Calculations on layered perovskite Sr2Nb2O7 (space group Cmc21, No. 36) with HSE yield a theoretical minimum direct energy gap of 4.41 eV. In experiments on it, the band gap is 3.9 eV (layered perovskite).
With HSEsol, we obtain for In3AlF6 (space group Immm, No. 71) a theoretical minimum direct energy gap of 3.87 eV, a ρ of 4.59 g/cm^3 and a signed distance to the hull of all other phases (positive above) of 128 meV per atom.
Calculations on Cs4Ga2(NH2)(OH)2F7 (space group P1) with HSE yield a theoretical minimum direct energy gap of 5.07 eV, a theoretical E_gap with SO coupling of 5.07 eV, a ρ of 4.05 g/cm^3 and a signed distance to the hull of all other phases (positive above) of 72 meV per atom.
Calculations on TlGd4Al3Ta2O16 (space group C2/c, No. 15) with HSE yield a theoretical minimum direct energy gap of 4.50 eV.
With r2SCAN+rVV10, we obtain for LaBN2 (space group R-3c, No. 167) a theoretical minimum direct energy gap of 2.40 eV.
Calculations on MgSb2O6 (space group P42/mnm, No. 136) with HSE yield a theoretical minimum direct energy gap of 3.27 eV. Experiment gives MgSb2O6 (P42/mnm) an optical gap of 4.3 eV (powder, optical).
Calculations on rock-salt BaTe (space group Fm-3m) with PBE0 yield a theoretical minimum direct energy gap of 3.40 eV and a ρ of 5.03 g/cm^3. In experiments on BaTe (Fm-3m), the density is 5.13 g/cm³ (298 K).
With HSE, we obtain for Hg3Te2Br2 (space group I213) a theoretical minimum direct energy gap of 2.66 eV. In experiments on Hg3Te2Br2 (I213), the band gap is 2.7 eV (cubic).
With HSE, we obtain for Ag3AsS4 (space group Pmn21, No. 31) a theoretical minimum direct energy gap of 1.57 eV.
With HSE, we obtain for SnGeP4N8 (space group Pc, No. 7) a theoretical minimum direct energy gap of 3.85 eV and a theoretical E_gap with SO coupling of 3.69 eV.
With HSE, we obtain for NaScSnO4 (space group Pmc21, No. 26) a theoretical minimum direct energy gap of 4.62 eV.
With HSE, we obtain for Bi2Ti2O7 (space group Fd-3m, No. 227) a theoretical minimum direct energy gap of 3.90 eV and a theoretical E_gap with SO coupling of 3.38 eV. In experiments on it, the band gap is 3.0 eV and the band gap is 2.8 eV (pyrochlore, approximate).
With HSE, we obtain for Ba2HfSe4 (space group P42/ncm, No. 138) a theoretical minimum direct energy gap of 1.38 eV and a theoretical E_gap with SO coupling of 1.29 eV.
Calculations on Mg4CdTe5 (space group I-4, No. 82) with HSE06+D3 yield a theoretical minimum direct energy gap of 3.14 eV, a theoretical E_gap with SO coupling of 2.85 eV, a ρ of 4.36 g/cm^3 and a signed distance to the hull of all other phases (positive above) of 56 meV per atom.
Calculations on Cd4ZnS5 (space group R3m, No. 160) with HSE yield a theoretical minimum direct energy gap of 2.23 eV and a theoretical E_gap with SO coupling of 2.20 eV.
With HSE, we obtain for AgHgVO4 (space group Pnma, No. 62) a theoretical minimum direct energy gap of 3.24 eV.